At the GGA-PBEsol level, orthorhombic PdZn (Pmmn) shows an atomic volume of 14.0 A^3/atom. In experiments on PdZn (P4/mmm), the volume is 14.06 Å³/atom (diffraction).

At the DFT-LDA level, hexagonal Al3AuGe2In3 (P-62m) (-2.4% (10-10) biaxial strain) shows a near-Fermi-level density of states (DOS, window half-width ≈ 0.2 eV) of 0.353 states/eV per atom.

At the r2SCAN meta-GGA level, trigonal Fe2MgO9Sr3 (P3m1) shows an atomic volume of 11.3 A^3/atom.

According to AM05, cubic Cu2O (Fm-3m) has a computed bandgap of 0.00 eV. Experimentally, Cu2O (cuprite, Pn-3m) has a band gap of 2.2 eV.

According to HSE06 hybrid DFT, ZnVPO6 (Cm) has a computed bandgap of 4.00 eV.

At the SevenNet-0 (machine-learned potential) level, orthorhombic O6Si2Sn (C222) (ordering with P2 symmetry, 67% of pairs unlike) shows a formation energy of -2.31 eV per atom.

At the GGA-PBEsol level, tetragonal CCoFe2La (P4/mmm) (remark: doubtful: two programs disagree under PBEsol) shows a net magnetic moment μ of 0.34 μB per atom.

According to MS2, LaB4C4 (P-6m2) (+2.4% biaxial strain in the (0001) plane, other dimensions held) has a near-Fermi-level density of states (DOS, window half-width ≈ 0.2 eV) of 0.398 states/eV per atom, a ΔE vs. the undeformed cell of 21.58 meV/atom and a mean in-plane stress σ∥ (positive = tensile) of 12.05 GPa.

According to GGA-PBEsol, YScTe4 (C2/m) has a near-Fermi-level density of states (DOS, window half-width ≈ 0.4 eV) of 0.371 states/eV per atom and a total energy with respect to the C2/c-ordered phase of -2.336 meV/atom.

At the r2SCAN meta-GGA level, rhombohedral Al4Co2Cu (R-3m) shows a stiffness matrix element C33 of 270.9 GPa, a stiffness matrix element C44 of 83.28 GPa, a ν_VRH of 0.244, an isotropic aggregate VP of 7.177 km/s, a polycrystalline transverse sound velocity of 4.179 km/s and a θD from elastic constants of 587.9 K.

According to GGA-PBEsol, tetragonal Al2Te3 (I4_1md) (+2.4% strain applied along the [110] axis) has a ΔE vs. the undeformed cell of 0.674 meV/atom and a uniaxial stress σ (positive in tension) of 0.298 GPa.

According to HSE06+D3(BJ), trigonal S3SeSn3Te2 (P3m1) has a near-Fermi-level density of states (DOS, window half-width ≈ 0.2 eV) of 0.138 states/eV per atom.